Calculated properties

| Compound | Symmetry | Case | measured | Theory | Remark | Result |
|---|---|---|---|---|---|---|
| Bi2SnGaAl | P4/nmm | - | - | DFT-PBEsol | - | N(E) within ~0.4 eV of EF 0.526 states/eV per atom |
| Ti2PSb | P63/mmc | - | - | DFT-PBEsol | - | formation energy -0.99 eV atom⁻¹ |
| ZnCoBa2O2S2 | P3m1 | ε_biax = +3.6% in the (0001) plane | - | DFT (r2SCAN) | - | hole effective mass (harmonic mean over directions) 3.607 m_0; largest on-site spin moment 2.517 Bohr magnetons; mean in-plane stress σ∥ (positive = tensile) 3.584 GPa |
| MgCd2SSe2 | Imm2 | - | - | DFT-PBEsol | - | CBM effective mass 0.11 m_0 |
| FeMn | Cmmm | - | - | DFT-PBEsol | doubtful | N(E) within ~0.2 eV of EF 0.976 states/eV per atom; largest on-site spin moment 1.423 Bohr magnetons |
| GaCrF6 | R-3 | - | - | PBEsol+U | - | net magnetization 0.38 μ_B/atom |
| Zr2V2C3 | C2/m | - | - | N12 | - | N(E) within ~0.2 eV of EF 0.426 states/eV per atom |
| Cu2BiMnSe4 | I-42m | - | - | hybrid DFT (HSE06) | - | net magnetization 0.50 μ_B/atom |
| MgHf2Ni4Al | P-3m1 | +0.5% biaxial strain in the (10-10) plane | - | DFT-PBEsol | - | N(E) within ~0.2 eV of EF 0.632 states/eV per atom; strain-induced change in total energy 0.453 meV atom⁻¹; mean in-plane stress σ∥ (positive = tensile) 1.136 GPa |
| Tl2MnSnTe4 | I-42m | +2% biaxial strain in the (001) plane | - | hybrid DFT (HSE06) | - | net magnetization 0.00 μ_B/atom |
| SnMg4Se5 | R-3m | shear strain of +2.25% between the [0001] and [11-20] directions | - | DFT-PBEsol | doubtful | CBM effective mass 0.27 m_0 |
| ordered YSc0.5Al0.5N2 | C2/m | -1% [010] uniaxial strain | - | DFT (LDA) | doubtful: the gap is so narrow that the bands may be crossed or inverted | calculated smallest direct gap 1.018 eV |
| MgZn4S3Se2 | Imm2 | - | - | DFT (r2SCAN) | - | Debye temperature from elastic constants 317.0 K |
| BaSe2Mo2O11 | Cmc2_1 | - | - | DFT (r2SCAN) | - | hole effective mass (harmonic mean over directions) 3.657 m_0 |
| CrBaS2 | P4/nmm | UUDD spin arrangement | - | mBEEF | - | net magnetization 0.00 μ_B/atom |
| Au4PdY | F-43m | - | - | hybrid DFT (HSE06) | - | formation energy -0.53 eV atom⁻¹ |
| hafnium nitride | P-62m | ε_biax = -3% in the (0001) plane | unstrained HfN (Fm-3m): volume = 11.53 Å³/atom (diffraction) | DFT (r2SCAN) | - | mean atomic volume 12.1 Å³/atom |
| Cu3PdMg4 | P4/mmm | - | - | hybrid DFT (HSE06) | - | N(E) within ~0.2 eV of EF 0.257 states/eV per atom |
| AmO2 | Fm-3m | +0.75% biaxial strain in the (001) plane | - | DFT-PBEsol | - | largest on-site spin moment 4.757 Bohr magnetons; strain-induced change in total energy 1.775 meV atom⁻¹; mean in-plane stress σ∥ (positive = tensile) 2.904 GPa |
| Sc4P3S | Cmmm | - | - | hybrid DFT (HSE06) | - | N(E) within ~0.2 eV of EF 0.179 states/eV per atom |
| Ge2SnTe4 | C2/m | -2.4% (001) biaxial strain, out-of-plane dimension fixed | - | MS-B86bl | - | N(E) within ~0.2 eV of EF 0.374 states/eV per atom |
| VNbFe4 | F-43m | on the lattice of VReFe4 | - | SevenNet-0 (machine-learned potential) | - | bulk modulus B 435 GPa |
| carbon dioxide | P4_2/mnm | at p = 6 GPa | - | rVV10 | - | CBM effective mass 0.80 m_0 |
| BiSbSe3 | C2/m | - | - | MACE-MPA-0 (machine-learned potential) | doubtful: it includes the strain energy of another functional's geometry | formation energy -0.28 eV atom⁻¹ |